compound & space group & system & experiment & method & remark & highest zone-center phonon [cm⁻¹] \\
\hline
Ba2ScO3F & P4/nmm & -1.6% uniaxial strain along [001] & - & hybrid DFT (HSE06) & without LO-TO splitting & 614 \\
InGa2AlSb2As2 & Cm & -3% uniaxial strain along [001] & - & DFT-LDA & without LO-TO splitting & 353 \\
TaTiSi2 & Amm2 & - & - & hybrid DFT (HSE06) & without LO-TO splitting & 468 \\
BaMgAg2V2O8 & P-3 & - & - & DFT (r2SCAN) & without LO-TO splitting & 877 \\
lithium indium gallium selenide (Li2InGaSe4) & I-4 & lattice parameters set to Li2InGaS4 values & - & hybrid DFT (HSE06) & without LO-TO splitting & 477 \\
NbHf2SiC4 & P3m1 & - & - & DFT (r2SCAN) & without LO-TO splitting & 713 \\
tantalum aluminum carbide (Ta2AlC) & R3m & - & - & DFT (PBEsol) & without LO-TO splitting & 679 \\
IrPt2Ni intermetallic & Pmmm & - & - & DFT (r2SCAN) & doubtful; without LO-TO splitting & 212 \\
GePb9 & R3m & - & - & DFT (r2SCAN) & without LO-TO splitting & 159 \\
vanadium phosphide (VP4) & C2/c & - & - & HISS & without LO-TO splitting & 539 \\
LaPd2Al intermetallic & R-3m & - & - & DFT (r2SCAN) & without LO-TO splitting & 288 \\
SrBiAsO6 & P312 & +2.4% (0001) biaxial strain, out-of-plane dimension fixed & - & DFT (r2SCAN) & without LO-TO splitting & 638 \\
W8Hg intermetallic & I4/mmm & - & - & DFT (PBEsol) & without LO-TO splitting & 213 \\
T′-phase La2CuO4 & - & +3% (110) biaxial strain, out-of-plane dimension fixed & unstrained La2CuO4 (Cmce): highest zone-centre phonon 684 cm⁻¹ (10 K, infrared reflectance with Kramers-Kronig analysis) & DFT (r2SCAN) & without LO-TO splitting & 466 \\
ordered YSe0.5S0.5 & R3m & - & - & DFT (r2SCAN) & without LO-TO splitting & 315 \\
In4S2Te3Se & P1 & -2% biaxial strain in the (010) plane & - & hybrid DFT (HSE06) & without LO-TO splitting & 344 \\